Calculated properties

Formula & Symmetry & Case & Method & Result & experiment \\
\hline
CMoTi & P3m1 & - & DFT (PBEsol) & a 2.988 angstrom; unit-cell parameter c 4.777 angstrom; density 7.008 g/cc; average distance from each atom to its closest neighbor 2.101 angstrom; shortest bond length from Ti to its first coordination sphere 2.097 angstrom; longest Ti bond length in the first coordination shell 2.097 angstrom & - \\
Mo₄N₆WZr & P3m1 & -1.5% strain applied along the [11̄00] axis & r2SCAN meta-GGA & a 2.856 angstrom; unit-cell parameter c 17.31 angstrom; density 9.996 g/cc; average distance from each atom to its closest neighbor 2.169 angstrom; shortest bond length from N to its first coordination sphere 2.145 angstrom; longest N bond length in the first coordination shell 2.298 angstrom & - \\
Fe₃Sn & Fm3̄m & non-spin-polarized & DFT (PBEsol) & a 5.827 angstrom; density 9.607 g/cc; average distance from each atom to its closest neighbor 2.523 angstrom & - \\
InGa3O6 & Cm & -1% biaxial strain in the (010) plane & DFT (PBEsol) & a 12.47 angstrom; cell parameter along the b axis 3.161 angstrom; unit-cell parameter c 5.882 angstrom; density 6.171 g/cc; average distance from each atom to its closest neighbor 1.882 angstrom; shortest bond length from In to its first coordination sphere 2.103 angstrom & - \\
PbSeTeZn & Fmmm & - & DFT (PBEsol) & a 7.577 angstrom; cell parameter along the b axis 8.445 angstrom; unit-cell parameter c 13.56 angstrom; density 7.335 g/cc; average distance from each atom to its closest neighbor 2.830 angstrom; shortest bond length from Pb to its first coordination sphere 2.790 angstrom & - \\
Ge₂SbScTe₅ & P3m1 & - & rev-vdW-DF2 & a 4.216 angstrom; unit-cell parameter c 17.05 angstrom; density 6.012 g/cc; average distance from each atom to its closest neighbor 2.929 angstrom; shortest bond length from Ge to its first coordination sphere 2.903 angstrom; longest Ge bond length in the first coordination shell 3.102 angstrom & - \\
CoFe & Pm3̄m & P = 6 GPa & DFT (PBEsol) & a 2.775 angstrom; density 8.917 g/cc; average distance from each atom to its closest neighbor 2.403 angstrom & CoFe (CsCl type, Pm-3m) at ambient pressure: a = 2.857 Å; CoFe (wairauite, Pm-3m) at ambient pressure: density 8.2 g/cm³ \\
Mg₄Se₃Te & Cm & under biaxial strain of +1.5% in the (001) plane & DFT (PBEsol) & a 15.97 angstrom; cell parameter along the b axis 4.373 angstrom; unit-cell parameter c 7.372 angstrom; density 3.403 g/cc; average distance from each atom to its closest neighbor 2.607 angstrom; shortest bond length from Mg to its first coordination sphere 2.576 angstrom & - \\
MoCrSi2 & P21 & -0.8% biaxial strain in the (100) plane & r2SCAN meta-GGA & a 4.746 angstrom; cell parameter along the b axis 4.696 angstrom; unit-cell parameter c 4.684 angstrom; density 6.495 g/cc; average distance from each atom to its closest neighbor 2.356 angstrom; shortest bond length from Cr to its first coordination sphere 2.312 angstrom & - \\
SiTi & Cmmm & under biaxial strain of +2.25% in the (001) plane & DFT (PBEsol) & a 3.713 angstrom; cell parameter along the b axis 4.198 angstrom; unit-cell parameter c 3.720 angstrom; density 4.350 g/cc; average distance from each atom to its closest neighbor 2.628 angstrom; shortest bond length from Ti to its first coordination sphere 2.628 angstrom & unstrained SiTi (orthorhombic, Pnma): density 4.24 g/cm³ \\
AuMnRhSn & F4̄3m & P = 15 GPa & DFT (PBEsol) & a 6.209 angstrom; density 13.14 g/cc; average distance from each atom to its closest neighbor 2.688 angstrom; mean Au-site bond distance (CN = 8) 2.688 angstrom & - \\
cubic Cd₂O₄Sn & - & - & DFT (PBE) & a 9.308 angstrom; density 6.713 g/cc; average distance from each atom to its closest neighbor 2.099 angstrom & a = 9.206 Å (cubic spinel) \\
GePt₂Si & P4/mmm & P = 8 GPa & DFT (PBE) & a 2.990 angstrom; density 13.61 g/cc; average distance from each atom to its closest neighbor 2.629 angstrom; shortest bond length from Pt to its first coordination sphere 2.554 angstrom; longest Pt bond length in the first coordination shell 2.990 angstrom; volumetric change -5.510 % & - \\
BaCd₃Fe₈ & I4₁/amd & - & DFT (PBE) & a 11.12 angstrom; unit-cell parameter c 6.720 angstrom & - \\
CGeSiSn & P3m1 & - & r2SCAN meta-GGA & a 3.715 angstrom; unit-cell parameter c 6.183 angstrom; density 5.200 g/cc; average distance from each atom to its closest neighbor 2.102 angstrom & - \\
LuO₄Ta & P4̄m2 & P = 10 GPa & DFT (PBEsol) & a 3.497 angstrom; unit-cell parameter c 5.178 angstrom; density 11.01 g/cc; average distance from each atom to its closest neighbor 2.066 angstrom; shortest bond length from Ta to its first coordination sphere 2.006 angstrom; longest Ta bond length in the first coordination shell 2.006 angstrom & LuO4Ta (phase not stated) at ambient pressure: density 9.75 g/cm³ \\
Al₃As₂P₃SbTl₃ & P31m & - & DFT (PBEsol) & a 7.230 angstrom; unit-cell parameter c 6.837 angstrom; density 5.680 g/cc; average distance from each atom to its closest neighbor 2.468 angstrom; shortest bond length from P to its first coordination sphere 2.373 angstrom; longest P bond length in the first coordination shell 2.583 angstrom & - \\
GeO₈Zr₃ & Immm & - & DFT (PBE) & a 6.387 angstrom; cell parameter along the b axis 6.788 angstrom; unit-cell parameter c 6.789 angstrom; density 5.352 g/cc; average distance from each atom to its closest neighbor 2.003 angstrom; shortest bond length from Zr to its first coordination sphere 2.058 angstrom & - \\
F₃O₄PSn₃ & R3 & under biaxial strain of +0.5% in the (0001) plane & DFT (PBE) & a 12.39 angstrom; unit-cell parameter c 4.722 angstrom; density 4.035 g/cc; average distance from each atom to its closest neighbor 1.862 angstrom; shortest bond length from F to its first coordination sphere 2.116 angstrom; longest F bond length in the first coordination shell 2.324 angstrom & unstrained F3O4PSn3 (R3): a = 11.854, c = 4.627 Å (single crystal, 295 K, single-crystal X-ray diffraction) \\
HfO₈Ti₂Zr & C2/m & - & DFT (PBEsol) & a 9.414 angstrom; cell parameter along the b axis 6.194 angstrom; unit-cell parameter c 4.707 angstrom; density 5.971 g/cc; average distance from each atom to its closest neighbor 1.984 angstrom; conventional unit cell angle β 90.50 deg & - \\
Hg₂Se₅TeZn₄ & P3m1 & - & r2SCAN meta-GGA & a 4.151 angstrom; unit-cell parameter c 20.79 angstrom; density 6.345 g/cc; average distance from each atom to its closest neighbor 2.516 angstrom & - \\
L12 InLa₃ & Pm3̄m & - & DFT (PBE) & a 5.077 angstrom; density 6.743 g/cc; average distance from each atom to its closest neighbor 3.590 angstrom; shortest bond length from La to its first coordination sphere 3.590 angstrom; longest La bond length in the first coordination shell 3.590 angstrom & a = 5.07 Å (L1_2) \\
Ta2NbN3 & P63/mmc & - & DFT (PBEsol) & a 2.896 angstrom; unit-cell parameter c 17.52 angstrom; density 12.97 g/cc; average distance from each atom to its closest neighbor 2.213 angstrom & - \\
SSeV₂ & C2/m & -2.25% strain applied along the [010] axis & DFT (PBEsol) & a 13.57 angstrom; cell parameter along the b axis 3.139 angstrom; unit-cell parameter c 5.725 angstrom; density 6.375 g/cc; average distance from each atom to its closest neighbor 2.357 angstrom; shortest bond length from V to its first coordination sphere 2.284 angstrom & - \\